Computed values

Crystal  Symmetry  System  Functional  Cell volume per atom [A^3/atom]  expt.
Li3NaCl3Br  Pm-3m, cubic  -  GGA-PBEsol  18.8  -
D022 Ni3Ta  -  -  DFT-LDA  11.6  volume 12.26 Å³/atom (diffraction)
AlSc2Si2  P4/mbm, tetragonal  -  r2SCAN+rVV10  17.3  -
ZnMgO2  Cmmm, orthorhombic  (001) in-plane biaxial strain of -0.5%  r²SCAN  12.3  -